We ran PBEsol on ScLuO3 in P3m1, trigonal (ε_biax = +2.4% in the (0001) plane) and found that its calculated bandgap is 3.59 eV. We ran GFN1-xTB (tight binding) on ordered Ga0.75Al0.25As in P3m1, trigonal (pressurized to 3 GPa) and found that its cell volume per atom is 22.4 Å^3/atom. Experiment gives unstrained LiCl (Fm-3m) a volume of 17.00 Å³/atom (diffraction). When B1 LiCl (-1.6% [001] uniaxial strain) is calculated with PBE, the cell volume per atom is 16.9 Å^3/atom. Experiment gives AlAs (F-43m) a volume of 22.67 Å³/atom (diffraction). We ran r2SCAN on NaCl-type AlAs and found that its cell volume per atom is 18.2 Å^3/atom. When TiAs in Fm-3m, cubic is calculated with PBEsol, the electronic density of states near the Fermi level (within about 0.2 eV) is 0.746 states/eV per atom, the average Fermi velocity is 4.508 10⁵ m/s, the G_VRH is 68.02 GPa, the Young's modulus (Voigt–Reuss–Hill average) is 173.4 GPa, the elastic constant C11 is 308.9 GPa and the elastic constant C12 is 38.28 GPa. We ran PBE+D3(BJ) on ZrReS4 in P-6m2, hexagonal and found that its cell volume per atom is 19.3 Å^3/atom. When InGaScN3 in I4mm (on the lattice of InGaAlN3) is calculated with r2SCAN, the calculated minimum vertical band gap is 1.490 eV. When RbF (Fm-3m) is measured, the band gap is 10.4 eV. We ran PBE+D4 on RbF in Fm-3m, cubic and found that its calculated minimum vertical band gap is 5.633 eV. We ran PBE on an isolated sheet of AgBP2S6 (+0.75% equibiaxial in-plane strain) and found that its hole effective mass (harmonic mean over directions) is 0.849 m0, its strain-induced change in total energy is 0.739 meV/atom and its mean normal membrane stress (tension positive) is 0.459 N/m. When SnWO5 in Pm, monoclinic is calculated with PBE, the min. optical phonon freq. at Γ (imag. as negative) is -121.1 cm⁻¹. We ran GW (G0W0@LDA) on HfSSe in P2/m, monoclinic (ε_biax = +3% in the (100) plane) and found that its calculated bandgap is 1.20 eV. We ran GW (G0W0@PBE) on cubic CaZrO3 in Pm-3m, cubic and found that its calculated bandgap is 4.98 eV. We ran PBE on SrPbY4O8 in Amm2, orthorhombic (cell parameters taken from SrPbLa4O8) and found that its mean nearest-neighbour (NN) spacing is 2.329 Å and its average Y-site bond length (6 nearest neighbors) is 2.402 Å. When ε-Ti2N (ε_biax = -0.5% in the (001) plane) is calculated with SCAN, the electronic density of states near the Fermi level (within about 0.2 eV) is 0.459 states/eV per atom. We ran LAK on BaPbGe2O6 in P4/mmm (remark: doubtful: it includes the strain energy of another functional's geometry) and found that its formation energy is -1.93 eV per atom. When ordered Si0.5Ge0.5 in R-3m, rhombohedral (ε_biax = -0.75% in the (0001) plane) is calculated with PBEsol (remark: doubtful: the gap is so narrow that the bands may be inverted), the hole effective mass (harmonic mean over directions) is 0.108 m0.